Compound  Space group  System  Theory  Remark  Result  observed
Y₆C₂N  C2/m  -  r2SCAN+D4  -  mean atomic volume 22.2 Å3/atom  -
Sr3SbP  P21/c  -  r2SCAN+rVV10  -  B0 35 GPa  -
Ta₂Al₃  C2/m  -  r2SCAN  -  ρ_calc 8.96 g/cc; energy relative to competing phases 74 meV/atom; cohesive energy Ec 5.61 eV/atom; density of states at the Fermi energy 0.39 per eV per atom  -
BeGeAsP  Cc  B-for-Be substitution  a hydrogen-like model (on r2SCAN's band mass)  a hydrogen-like estimate  depth of the defect donor level from the conduction band edge (HSE06 hybrid functional) 0.04 eV; deepest defect energy level above the VBM or below the CBM, whichever is closer (DFT-HSE06) 0.04 eV  -
Mg₅Pd₂  P6₃/mmc  -  r2SCAN  -  G 27 GPa; E-modulus 72 GPa  -
Sc3PbN  Pm-3m  -  RPA on RPBE's orbitals, for r2SCAN+rVV10's lowest face  -  RPA surface energy 1.23 J/m2  -
Pb₂GeS₄  P2₁/c  -  HSE06  -  calculated Eg^dir 2.95 eV; calculated energy gap including spin-orbit interaction 2.49 eV  band gap = 2.29 eV (α, monoclinic)
HgTi₆N₄  Cmcm  -  r2SCAN+rVV10  -  magnetic moment per atom 0.00 μB/atom  -
La₃Cr₂N₆  I4/mmm  -  r2SCAN  -  ΔEf -1.20 eV/atom  -
Sb₈Te₉  R3̄m  -  r2SCAN  -  ΔEf -0.11 eV/atom  -
PtSc₆S₄  Cmcm  -  r2SCAN  -  mean atomic volume 18.7 Å3/atom  -
Mg₃CuGa₃  C2/m  -  r2SCAN  -  ΔEf -0.17 eV/atom  -
antiperovskite Sc₃InN  -  -  r2SCAN  -  particle elongation (Gibbs–Wulff construction) 1; flatness of the equilibrium crystal shape 1; largest {hkl} Wulff area fraction 60 %; average surface energy γ_avg of the Wulff particle 1.598 J/m2; formation energy E_f of 5 nm NPs -1.044 eV/atom; sphericity Ψ of the equilibrium particle shape 0.93  -
FeNb4V3Se20  Pm  -  r2SCAN+rVV10  -  ρ_calc 5.91 g/cc; energy relative to competing phases 5 meV/atom; cohesive energy Ec 4.37 eV/atom; density of states at the Fermi energy 0.32 per eV per atom  -
WAs₂ (tungsten diarsenide)  C2/m  -  r2SCAN  -  ρ_calc 10.86 g/cc; energy relative to competing phases 17 meV/atom; cohesive energy Ec 4.63 eV/atom; density of states at the Fermi energy 0.35 per eV per atom  -
TaV2W2Si10  I4/mmm  (110) surface  learned potential, on a structure that it relaxed and DFT didn't  -  hydrogen adsorption energy predicted by a machine-learning interatomic potential on a structure optimised by the potential rather than by DFT -0.32 eV; sulfur adsorption energy predicted by a machine-learning interatomic potential on a structure optimised by the potential rather than by DFT -2.37 eV; MLIP-predicted adsorption energy difference (H minus S) at the MLIP-optimized geometry without DFT reoptimization 2.06 eV  -
WNi₂  Immm  -  revTPSS  -  ρ_calc 13.94 g/cc; density of states at the Fermi energy 0.60 per eV per atom  -
cubic BaSnO3  Pm-3m  -  HSE06  -  calculated E_gap 2.51 eV  band gap = 2.95 eV (cubic perovskite, single crystal, optical transmission)
Er₂Zr₃Sn₄(101̄1) surface  P6₃/mcm  -  r2SCAN  -  E_surf 1.22 J/m2  -
Sr2CaZr3O9  P4/mmm  -  HSE06  -  calculated Eg^dir 5.30 eV  -
Cu₄Te₃Se  Pmm2  -  r2SCAN  -  G 11 GPa; E-modulus 27 GPa  -
hexagonal terbium hydroxide(123̄0) surface  -  -  r2SCAN  -  E_surf 0.44 J/m2  -
Zr12CuC8  R-3m  -  r2SCAN  the magnetic order is undecided  maximum local magnetic moment 0.08 μB; net magnetization 0.08 T; magnitude of the spin polarisation P at the Fermi energy 18 %  -
HfTi3N4  Cmmm  -  r2SCAN+rVV10  -  B0 290 GPa  -